First-principles data

Calculations on rock-salt PbSe (under an applied pressure of 4 GPa) with PBE yield a Hill-averaged shear modulus G<sub>H</sub> of 31.56 GPa, a VRH-averaged elastic modulus E of 81.31 GPa, an elastic tensor component C<sub>11</sub> of 160.9 GPa, an elastic tensor component C<sub>12</sub> of 15.51 GPa and an elastic tensor component C<sub>44</sub> of 16.64 GPa. In experiments on PbSe (Fm-3m) at ambient pressure, the shear modulus is 25.3 GPa (300 K, from measured sound speeds, ultrasonic pulse-echo), the Young's modulus is 65.2 GPa (300 K, from measured sound speeds, ultrasonic pulse-echo), the C11 is 124 GPa (300 K) and the C44 is 15.91 GPa (298 K). In experiments on PbSe (rock salt, Fm-3m) at ambient pressure, the C12 is 19.3 GPa (298 K).
With PET-OMAD-S (machine-learned potential), we obtain for ordered Hf<sub>0.75</sub>Ti<sub>0.25</sub>H<sub>2</sub> in I4/mmm, no. 139 a Hill-averaged shear modulus G<sub>H</sub> of 18.94 GPa, a VRH-averaged elastic modulus E of 54.30 GPa, an elastic tensor component C<sub>11</sub> of 160.8 GPa, an elastic tensor component C<sub>12</sub> of 136.6 GPa, an elastic tensor component C<sub>13</sub> of 128.2 GPa and an elastic tensor component C<sub>33</sub> of 135.8 GPa.
Calculations on rock-salt NaF in Fm-3m (at 3 GPa) with PBEsol yield a Hill-averaged shear modulus G<sub>H</sub> of 36.24 GPa, a VRH-averaged elastic modulus E of 91.32 GPa, an elastic tensor component C<sub>11</sub> of 137.4 GPa, an elastic tensor component C<sub>12</sub> of 26.44 GPa and an elastic tensor component C<sub>44</sub> of 27.07 GPa. In the lab, NaF (Fm-3m) at ambient pressure shows a shear modulus of 30.7 GPa, a Young's modulus of 76 GPa and a C11 of 96.3 GPa (300 K). In the lab, NaF (NaCl type, Fm-3m) at ambient pressure shows a C12 of 23.8 GPa (single crystal, 300 K, adiabatic) and a C44 of 28.2 GPa (single crystal, 298 K).
Calculations on TiRuAl in I4mm, no. 107 with MACE-MPA-0 (machine-learned potential) yield a Hill-averaged shear modulus G<sub>H</sub> of 69.91 GPa, a VRH-averaged elastic modulus E of 181.2 GPa, an elastic tensor component C<sub>11</sub> of 234.1 GPa, an elastic tensor component C<sub>12</sub> of 111.5 GPa, an elastic tensor component C<sub>13</sub> of 112.4 GPa and an elastic tensor component C<sub>33</sub> of 197.9 GPa.
With PBEsol, we obtain for Mg<sub>3</sub>STe<sub>2</sub> in I-4m2, no. 119 a Hill-averaged shear modulus G<sub>H</sub> of 12.70 GPa, a VRH-averaged elastic modulus E of 34.59 GPa, an elastic tensor component C<sub>11</sub> of 65.77 GPa, an elastic tensor component C<sub>12</sub> of 27.99 GPa and an elastic tensor component C<sub>13</sub> of 37.16 GPa.
Calculations on rock-salt RbI in Fm-3m, no. 225 with PBEsol yield a Hill-averaged shear modulus G<sub>H</sub> of 5.29 GPa, a VRH-averaged elastic modulus E of 13.69 GPa, an elastic tensor component C<sub>11</sub> of 27.36 GPa, an elastic tensor component C<sub>12</sub> of 2.92 GPa and an elastic tensor component C<sub>44</sub> of 2.78 GPa. Experimentally, it has a shear modulus of 5.02 GPa (rock salt, 300 K, Hill average of measured single-crystal constants, ultrasonic pulse), a Young's modulus of 13.04 GPa (NaCl structure, polycrystal, 298 K, Voigt-Reuss-Hill average of single-crystal constants, from single-crystal elastic constants), a C11 of 26.5 GPa (cubic, single crystal, 260 K), a C12 of 3.776 GPa (NaCl type, single crystal, 298 K, adiabatic) and a C44 of 2.778 GPa.
Calculations on InSb with PET-OMAD-S (machine-learned potential) yield a Hill-averaged shear modulus G<sub>H</sub> of 23.50 GPa, a VRH-averaged elastic modulus E of 60.74 GPa, an elastic tensor component C<sub>11</sub> of 69.65 GPa, an elastic tensor component C<sub>12</sub> of 38.18 GPa, an elastic tensor component C<sub>44</sub> of 30.76 GPa and a highest zone-center phonon frequency of the computed cell of 175.5 cm-1. When InSb (F-43m) is measured, the shear modulus is 22.1 GPa (isotropic average of measured elastic constants), the Young's modulus is 61.9 GPa (zincblende, isotropic polycrystal average), the C11 is 66.7 GPa (cubic, single crystal), the C12 is 36.45 GPa (single crystal, 300 K) and the C44 is 31 GPa.
Calculations on Ba<sub>3</sub>Al<sub>3</sub>Si<sub>2</sub>GeH<sub>3</sub> in R3, no. 146 with PET-OMAD-S (machine-learned potential) yield a Hill-averaged shear modulus G<sub>H</sub> of 36.52 GPa, a VRH-averaged elastic modulus E of 87.50 GPa, a highest zone-center phonon frequency of the computed cell of 1220 cm-1, an excess enthalpy over a mechanical mixture of P3m1 BaAlGeH and P3m1 BaAlSiH of -0.054 meV per atom, an isotropic Poisson ratio (VRH) of 0.198 and a longitudinal sound speed in the polycrystalline material of 4.794 km/s.
Calculations on zirconium niobium molybdenum carbide (ZrNbMoC₂) in R3m, rhombohedral with PET-OMat-S (machine-learned potential) yield a Hill-averaged shear modulus G<sub>H</sub> of 105.1 GPa, a VRH-averaged elastic modulus E of 269.6 GPa, an elastic tensor component C<sub>11</sub> of 392.6 GPa, an elastic tensor component C<sub>12</sub> of 101.2 GPa, an elastic tensor component C<sub>13</sub> of 130.2 GPa and an elastic tensor component C<sub>33</sub> of 352.4 GPa.
Calculations on perovskite KZnF<sub>3</sub> with PBEsol yield a Hill-averaged shear modulus G<sub>H</sub> of 36.64 GPa, a VRH-averaged elastic modulus E of 95.43 GPa, an elastic tensor component C<sub>11</sub> of 138.0 GPa, an elastic tensor component C<sub>12</sub> of 51.69 GPa, an elastic tensor component C<sub>44</sub> of 32.83 GPa and an isotropic Poisson ratio (VRH) of 0.302. Experiment gives it a shear modulus of 39.2 GPa (perovskite, 295 K, Hill average of measured single-crystal constants, ultrasonic pulse), a C11 of 134.5 GPa, a C12 of 52.7 GPa, a C44 of 38.1 GPa and a Poisson's ratio of 0.289 (cubic perovskite, 295 K, Hill average of measured single-crystal elastic constants, ultrasonic pulse).
Calculations on half-Heusler ZrCoAs with PET-OMAD-S (machine-learned potential) yield a Hill-averaged shear modulus G<sub>H</sub> of 79.91 GPa, a VRH-averaged elastic modulus E of 203.5 GPa, an elastic tensor component C<sub>11</sub> of 263.9 GPa, an elastic tensor component C<sub>12</sub> of 92.38 GPa, an elastic tensor component C<sub>44</sub> of 76.22 GPa and an isotropic Poisson ratio (VRH) of 0.273.
Calculations on BaAlSiH in P3m1, no. 156 (uniaxial strain ∥ [0001]: -0.8%) with PBEsol yield a Hill-averaged shear modulus G<sub>H</sub> of 41.94 GPa, a VRH-averaged elastic modulus E of 100.0 GPa, an elastic tensor component C<sub>11</sub> of 137.5 GPa, an elastic tensor component C<sub>12</sub> of 33.21 GPa and an elastic tensor component C<sub>13</sub> of 28.75 GPa.
With PET-OMAD-S (machine-learned potential), we obtain for WSi<sub>2</sub>Ru in Fm-3m, no. 225 a Hill-averaged shear modulus G<sub>H</sub> of 67.52 GPa, a VRH-averaged elastic modulus E of 185.3 GPa, an elastic tensor component C<sub>11</sub> of 342.8 GPa, an elastic tensor component C<sub>12</sub> of 190.8 GPa, an elastic tensor component C<sub>44</sub> of 62.40 GPa and an isotropic Poisson ratio (VRH) of 0.372.
With LDA, we obtain for Al<sub>3</sub>P<sub>2</sub>N in Imm2, no. 44 a Hill-averaged shear modulus G<sub>H</sub> of 62.43 GPa, a VRH-averaged elastic modulus E of 157.8 GPa, an isotropic Poisson ratio (VRH) of 0.264, an empirical Vickers hardness estimate of 9.427 GPa and a longitudinal sound speed in the polycrystalline material of 8.488 km/s.
With PBEsol, we obtain for LiAsO<sub>3</sub> in R-3c, no. 167 a Hill-averaged shear modulus G<sub>H</sub> of 25.04 GPa, a VRH-averaged elastic modulus E of 63.50 GPa, an elastic tensor component C<sub>11</sub> of 110.5 GPa, an elastic tensor component C<sub>12</sub> of 44.82 GPa and an elastic tensor component C<sub>13</sub> of 10.04 GPa.
With PET-OMAD-S (machine-learned potential), we obtain for Rh a Hill-averaged shear modulus G<sub>H</sub> of 177.8 GPa, a VRH-averaged elastic modulus E of 438.9 GPa, an elastic tensor component C<sub>11</sub> of 472.7 GPa, an elastic tensor component C<sub>12</sub> of 176.0 GPa, an elastic tensor component C<sub>44</sub> of 200.7 GPa and an isotropic Poisson ratio (VRH) of 0.234. As measured, it has a shear modulus of 149.19 GPa (298 K, average of experimental values), a Young's modulus of 379.06 GPa (fcc), a C11 of 413 GPa (single crystal), a C12 of 194 GPa (fcc, 300 K), a C44 of 184 GPa (fcc, 300 K) and a Poisson's ratio of 0.27.
Calculations on wurtzite HgTe in P6<sub>3</sub>mc, no. 186 (keeping the CdTe lattice) with LDA yield a Hill-averaged shear modulus G<sub>H</sub> of 13.83 GPa, a VRH-averaged elastic modulus E of 38.06 GPa, an elastic tensor component C<sub>11</sub> of 70.77 GPa, an elastic tensor component C<sub>12</sub> of 45.34 GPa, an elastic tensor component C<sub>13</sub> of 36.53 GPa and an elastic tensor component C<sub>33</sub> of 83.91 GPa. Experimentally, unstrained HgTe (F-43m) has a shear modulus of 14.7 GPa and a Young's modulus of 39.4 GPa (290 K, Hill average from single-crystal stiffnesses).
With PBEsol, we obtain for ordered Zn<sub>0.25</sub>Hg<sub>0.75</sub>Te in P-43m, no. 215 a Hill-averaged shear modulus G<sub>H</sub> of 15.75 GPa, a VRH-averaged elastic modulus E of 42.19 GPa, a highest zone-center phonon frequency of the computed cell of 165.5 cm-1, an excess enthalpy over a mechanical mixture of F-43m ZnTe and F-43m HgTe of 8.109 meV per atom, an isotropic Poisson ratio (VRH) of 0.340 and a longitudinal sound speed in the polycrystalline material of 2.950 km/s.
With PET-OMat-S (machine-learned potential), we obtain for ordered RuGe<sub>0.5</sub>Si<sub>0.5</sub> in P4/mmm, no. 123 a Hill-averaged shear modulus G<sub>H</sub> of 95.28 GPa, a VRH-averaged elastic modulus E of 250.7 GPa, an elastic tensor component C<sub>11</sub> of 439.7 GPa, an elastic tensor component C<sub>12</sub> of 117.5 GPa, an elastic tensor component C<sub>13</sub> of 126.1 GPa and an elastic tensor component C<sub>33</sub> of 418.5 GPa.
Calculations on SrPb<sub>3</sub>Se<sub>4</sub> in Pm-3m, no. 221 with PBEsol yield a Hill-averaged shear modulus G<sub>H</sub> of 27.30 GPa, a VRH-averaged elastic modulus E of 69.55 GPa, a highest zone-center phonon frequency of the computed cell of 158.0 cm-1, an isotropic Poisson ratio (VRH) of 0.274, a longitudinal sound speed in the polycrystalline material of 3.442 km/s and a v<sub>t</sub> (polycrystal) of 1.921 km/s.
Calculations on antifluorite Na<sub>2</sub>Se in Fm-3m, no. 225 with PET-OMAD-S (machine-learned potential) yield a Hill-averaged shear modulus G<sub>H</sub> of 13.86 GPa, a VRH-averaged elastic modulus E of 34.69 GPa, an elastic tensor component C<sub>11</sub> of 42.25 GPa, an elastic tensor component C<sub>12</sub> of 13.82 GPa, an elastic tensor component C<sub>44</sub> of 13.62 GPa and an isotropic Poisson ratio (VRH) of 0.252.
Calculations on brucite-type ZnH<sub>2</sub>O<sub>2</sub> with PBE+D3(BJ) yield a Hill-averaged shear modulus G<sub>H</sub> of 33.09 GPa, a VRH-averaged elastic modulus E of 83.75 GPa, an elastic tensor component C<sub>11</sub> of 144.8 GPa, an elastic tensor component C<sub>12</sub> of 70.68 GPa and an elastic tensor component C<sub>13</sub> of 22.16 GPa.
Calculations on YAl<sub>2</sub> in Fd-3m, no. 227 with PET-OMAD-S (machine-learned potential) yield a Hill-averaged shear modulus G<sub>H</sub> of 55.85 GPa, a VRH-averaged elastic modulus E of 134.0 GPa, an elastic tensor component C<sub>11</sub> of 156.0 GPa, an elastic tensor component C<sub>12</sub> of 33.66 GPa, an elastic tensor component C<sub>44</sub> of 52.57 GPa and an isotropic Poisson ratio (VRH) of 0.200. In the lab, it shows a C11 of 171 GPa.
With PET-OMAD-S (machine-learned potential), we obtain for Mg<sub>2</sub>Ag<sub>2</sub>BiSb in P-4m2, no. 115 a Hill-averaged shear modulus G<sub>H</sub> of 14.62 GPa, a VRH-averaged elastic modulus E of 40.51 GPa, a highest zone-center phonon frequency of the computed cell of 191.3 cm-1, an excess enthalpy over a mechanical mixture of F-43m MgAgSb and F-43m MgAgBi of 3.752 meV per atom, an isotropic Poisson ratio (VRH) of 0.385 and a longitudinal sound speed in the polycrystalline material of 3.341 km/s.